formula, space group, system, functional, remark, average volume per atom [Å³ per atom], experiment
AgAuO2, Cmcm, -, vdW-DF2, -, 17.0, -
Al3 Ni2, Immm, +1% (100) biaxial strain, hybrid DFT (HSE06), doubtful: it relaxed to a cell whose proportions differ from the given one's by over 8%, 13.3, -
Cl6 Hf1 Hg1, R-3, uniaxial [0001] strain of +3%, DFT (r2SCAN), -, 25.9, -
pyrite-type stannic oxide, -, -, hybrid DFT (HSE06), -, 11.0, SnO2 (P42/mnm): volume 11.92 Å³/atom (diffraction)